Calculated properties

Compound & Symmetry & System & Functional & Remark & Volume per atom [Å³/atom] & experiment \\
\hline
tetragonal PdCaBN & P4/nmm & - & DFT (r2SCAN) & - & 14 & - \\
tetragonal NiPt$_2$CoFe$_6$ & P4mm & - & SevenNet-l3i5 (machine-learned potential) & - & 13 & - \\
tetragonal YSb$_2$O$_4$Cl & P4/mmm & - & WC & - & 15 & - \\
monoclinic Pd$_8$Si$_2$Bi & C2/m & - & DFT (PBEsol) & - & 15 & - \\
rhombohedral AlNiF$_6$ & R$\bar{3}$ & - & optB88-vdW & doubtful & 10 & - \\
monoclinic W$_6$Si$_3$C$_2$N & P2 & -0.5% equibiaxial strain in (001) & DFT (r2SCAN) & - & 13 & - \\
tetragonal Ag$_5$MgP & P4/mmm & - & SevenNet-l3i5 (machine-learned potential) & - & 19 & - \\
orthorhombic PtCo$_2$PdGe$_2$ & Amm2 & at a pressure of 1.5 GPa & DFT (r2SCAN) & - & 14 & - \\
Zr3NiO & Cmcm & +0.5% uniaxial strain along [100] & DFT (r2SCAN) & - & 16 & - \\
monoclinic C$_4$OS$_5$ & Pc & at a pressure of 2 GPa & PET-MAD-S 1.6+D3(BJ) (machine-learned potential) & - & 16 & C4OS5 (Pc) at ambient pressure: volume = 18.66 Å³/atom (294 K, diffraction) \\
tetragonal RuScC$_2$ & P4/nmm & - & mBEEF & - & 12 & - \\
orthorhombic Hf$_4$Sr$_3$BaO$_{12}$ & Amm2 & - & SG4 & - & 14 & - \\
orthorhombic CuSrO$_2$ & - & -1.2% [001] uniaxial strain & WC & - & 14 & - \\
Cd4S3Se & Pc & - & DFT (PBEsol) & - & 26 & - \\
La3Cu2Zn4 & C2/m & - & DFT (r2SCAN) & - & 22 & - \\
trigonal GaIn$_6$ScN$_8$ & P3m1 & - & DFT (PBEsol) & - & 15 & - \\
AgCd5 & I4/mcm & - & DFT (PBEsol) & - & 21 & - \\
μ-Co$_7$Nb$_6$ & R$\bar{3}$m & at a pressure of 10 GPa & DFT (PBEsol) & - & 13 & - \\
tetragonal Co$_4$WTi$_5$ & P4/mmm & - & DFT (PBEsol) & - & 13 & - \\
tetragonal CS$_2$ & P4$_2$/mnm & at a pressure of 6 GPa & rVV10 & - & 19 & - \\
orthorhombic In$_6$Pd$_2$Ni$_2$Ca & Amm2 & - & PET-OMat-S (machine-learned potential) & - & 20 & - \\
orthorhombic Bi$_2$ZnBa$_2$ & Ibam & - & DFT (PBEsol) & - & 36 & volume = 36.96 Å³/atom (200 K, diffraction) \\
monoclinic InAl$_2$Cu$_4$BS$_8$ & C2 & +1% equibiaxial strain in (001) & DFT (PBEsol) & - & 18 & - \\
zinc-blende CdSe & F-43m & +2.4% biaxial strain in the (110) plane & SCAN & - & 29 & unstrained CdSe (P63mc): volume = 28.05 Å³/atom (diffraction) \\